Simulation summary

In experiments on ZnGa2S4 (I-4), a = 5.274, c = 10.44 Å (defect chalcopyrite, 298 K, structure assignment uncertain). When defect chalcopyrite zinc gallium sulfide is calculated with revPBE, the lattice constant a is 5.441 angstrom and the c is 10.605 angstrom.

Experiment gives SmPd2Al3 (P6/mmm) a = 5.413, c = 4.2 Å (diffraction). We ran PBE on SmPd2Al3 (space group P6/mmm) and found that its lattice constant a is 5.446 angstrom and its c is 4.231 angstrom.

In the lab, PtS (P42/mmc) shows a = 3.47, c = 6.11 Å (cooperite, 298 K, X-ray diffraction). We ran rev-vdW-DF2 on cooperite (platinous sulfide) and found that its lattice constant a is 3.498 angstrom and its c is 6.139 angstrom.

We ran RPBE on δ-dierbium trisulfide and found that its lattice constant a is 10.204 angstrom, its unit-cell edge length b is 4.040 angstrom, its c is 17.763 angstrom and its unit cell parameter beta is 98.59 degrees.

Experiment gives Na3Sn2ClF6 (R-3c) a = 5.741, c = 43.503 Å (296 K, X-ray diffraction). We ran r²SCAN on Na3Sn2ClF6 (space group R-3c) and found that its lattice constant a is 5.722 angstrom and its c is 42.993 angstrom.

As measured, Zr5Sn3 (P63/mcm) has a = 8.461, c = 5.777 Å (hexagonal Mn5Si3-type, powder XRD Rietveld refinement). When Zr5Sn3 (space group P6_3/mcm) is calculated with HSE06+D3, the lattice constant a is 8.361 angstrom and the c is 5.660 angstrom.

Experiment gives CaTa4O11 (P6322) a = 6.217, c = 12.271 Å (X-ray diffraction). When calciotantite (CaTa4O11) is calculated with HSE06+D3, the lattice constant a is 6.174 angstrom and the c is 12.210 angstrom.

In experiments on BiSeI (Pnma), a = 8.697, b = 4.221, c = 10.574 Å (293 K, diffraction, on the paper's own axes). We ran HSE06 on BiSeI (bismuth selenide iodide) (space group Pnma) and found that its lattice constant a is 9.013 angstrom, its unit-cell edge length b is 4.238 angstrom and its c is 11.068 angstrom.

We ran optB88-vdW on Pd2Al (space group Pnma) and found that its lattice constant a is 5.498 angstrom, its unit-cell edge length b is 4.086 angstrom and its c is 7.854 angstrom.

When ErPdBi (F-43m) is measured, a = 6.595 Å (300 K, powder X-ray diffraction). When half-Heusler ErPdBi is calculated with vdW-DF3-opt2, the lattice constant a is 6.629 angstrom.

We ran PBE0 on tremolite Ca2Mg5Si8O22(OH)2 and found that its lattice constant a is 9.901 angstrom, its unit-cell edge length b is 18.061 angstrom, its c is 5.288 angstrom and its unit cell parameter beta is 104.44 degrees.

When Mg (P63/mmc) is measured, a = 3.21 Å (hex). We ran SCAN on hcp elemental magnesium and found that its lattice constant a is 3.156 angstrom and its c is 5.216 angstrom.

When Hg3Se2Br2 (C2/m) is measured, a = 17.529, b = 9.408, c = 9.775 Å (on the paper's own axes). When Hg3Se2Br2 (space group C2/m) is calculated with BEEF-vdW, the lattice constant a is 18.902 angstrom, the unit-cell edge length b is 9.734 angstrom, the c is 10.014 angstrom and the unit cell parameter beta is 90.47 degrees.

Measurements on CeIr2 (Fd-3m) find a = 7.571 Å (C15 Cu2Mg type). We ran BLYP on CeIr2 (space group Fd-3m) and found that its lattice constant a is 7.766 angstrom.

Experimentally, Cs2Hg3S4 (Ibam) has a = 6.278, b = 11.601, c = 14.431 Å (293 K, diffraction, on the paper's own axes). We ran PBEsol on Cs2Hg3S4 (space group Ibam) and found that its lattice constant a is 6.288 angstrom, its unit-cell edge length b is 11.573 angstrom and its c is 14.230 angstrom.

In experiments on Na2S2 (P63/mmc), a = 4.494, c = 10.228 Å (X-ray rotation and powder photographs). We ran rVV10 on beta-sodium disulphide and found that its lattice constant a is 4.462 angstrom and its c is 10.161 angstrom.

In experiments on HgIn2S4 (Fd-3m), a = 10.812 Å. We ran r²SCANh on mercury thioindate thiospinel and found that its lattice constant a is 10.910 angstrom.

We ran PBEsol on wolframite-type MgMoO4 (space group P2/c) and found that its lattice constant a is 4.696 angstrom, its unit-cell edge length b is 5.689 angstrom, its c is 4.880 angstrom and its unit cell parameter beta is 90.09 degrees.

In experiments on CoBr2 (P-3m1), a = 3.728 Å (CdI2 type). When CdI2-type cobaltous bromide is calculated with PBE, the lattice constant a is 3.763 angstrom and the c is 7.009 angstrom.

Measurements on CsBi2 (Fd-3m) find a = 9.746 Å (C15). When Laves phase CsBi2 is calculated with BLYP, the lattice constant a is 10.144 angstrom.

When Re2Al (I4/mmm) is measured, a = 2.98, c = 9.58 Å (powder). When Re2Al (space group I4/mmm) is calculated with vdW-DF-cx, the lattice constant a is 2.977 angstrom and the c is 9.596 angstrom.

Experimentally, Nb5Ga3 (I4/mcm) has a = 10.301, c = 5.06 Å (diffraction). When Nb5Ga3 (space group I4/mcm) is calculated with LDA, the lattice constant a is 10.170 angstrom and the c is 4.976 angstrom.

Experiment gives CdF2 (Fm-3m) a = 5.388 Å. We ran optB86b-vdW on cubic cadmium difluoride and found that its lattice constant a is 5.418 angstrom.

When Bi6Cu3S10I (Pnma) is measured, a = 17.476, b = 4.008, c = 27.391 Å (296 K, diffraction, on the paper's own axes). We ran vdW-DF2 on Bi6Cu3S10I (space group Pnma) (remark: it relaxed far from the starting structure) and found that its lattice constant a is 19.163 angstrom, its unit-cell edge length b is 4.245 angstrom and its c is 27.661 angstrom.